Calculated properties

formula  space group  case  functional  remark  result  lab value
NiCoFe2B4  No. 6  (1,1) superlattice  PBE  doubtful: the average over energy may be far from the value at the Fermi level itself, and can even change the other way  spin polarisation near the Fermi level -37.60 %  -
InS  -  atomically thin sheet, 180°-twisted bilayer, S-on-S stacking  HSE06@PBE  -  ionization potential 6.7 eV  -
PbCl2  P42/mnm  -  LDA (VWN)  -  hole mass (harmonic mean over directions) 1.339 m_e  -
SnSb2Te4  -  sheet, two layers, parallel, Te over a deeper Te  PBE  -  calculated smallest direct gap 0.346 eV  -
TaScO4  No. 65  -  PBE  doubtful  electron effective mass 0.87 m_e  -
Pd2BaAs2  No. 12  -  revPBE  -  density of states within about 0.4 eV of the Fermi level 0.474 states/eV per atom  -
PbSb2Te4  -  atomically thin sheet, bilayer, 0° twist, Te atop Te  rev-vdW-DF2  -  ionization potential 5.1 eV  -
ordered In0.5Ga0.5Se  -  atomically thin sheet, 180°-twisted bilayer, Se-on-Se stacking  PBE0@PBE  doubtful  ionization potential 6.6 eV  -
Sn2Ge2S3Se4Te  P3m1  4 + 4 superlattice  LDA  -  calculated band gap 0.0 eV  -
WTe2  -  sheet, two layers, turned 180°, Te over W  HSE06  doubtful: the step to a band edge, which was taken from another method's bands, may not hold here  calculated smallest direct gap 1.559 eV  -
LiLaCdAs2  Pmmm  -  BLYP  -  density of states within about 0.4 eV of the Fermi level 0.339 states/eV per atom  -
Li2SrTaNbO7  P4/mmm  2 + 2 superlattice  LDA  -  volume 12 Å³/atom  -
SrGe2  No. 191  -  PET-OMAD-S (machine-learned potential)  -  volume 25 Å³/atom  SrGe2 (P-3m1): volume = 25.11 Å³/atom (diffraction)
TiSe2  -  atomically thin sheet, two monolayers stacked with a 180° twist, selenium above deeper-lying selenium  LDA  doubtful  work function 5.6 eV  -
ordered ZrTa0.5Nb0.5N2  No. 11  (2,2) superlattice  AM05  -  volume 11 Å³/atom  -
Tl2O  -  atomically thin sheet  PBEsol+D3(BJ)  -  electron affinity 4.3 eV  -
InSbSe2Te  -  atomically thin sheet  PBE+D3(BJ)  doubtful  electron affinity 5.0 eV  -
cubic Laves phase Pd2Sr  No. 227  -  LAK  doubtful: it includes the strain energy of another functional's geometry  formation energy -0.6 eV/atom  -
ordered Cs0.5Rb0.5CaYTe3  No. 38  (1,1) superlattice  PBE  -  volume 41 Å³/atom  -
ideal β-cristobalite GeO2  -  -  r²SCAN  -  volume 21 Å³/atom  GeO2 (P42/mnm): volume = 9.20 Å³/atom (diffraction)
GdC  No. 225  -  PBEsol  -  calculated band gap 0.0 eV  -
NiPdTe2Se2  No. 3  (2,2) superlattice  PBEsol  -  mean distance from Te to its 3 nearest neighbours 2.628 Å; mean distance from Se to its 3 nearest neighbours 2.473 Å  -
AlBSb2  No. 115  -  MACE-MPA-0 (machine-learned potential)  -  volume 24 Å³/atom  -
PtNiCo2Ge2Si2  No. 99  (2,2) superlattice  PBEsol  -  magnetic moment 0.0 μB/atom  -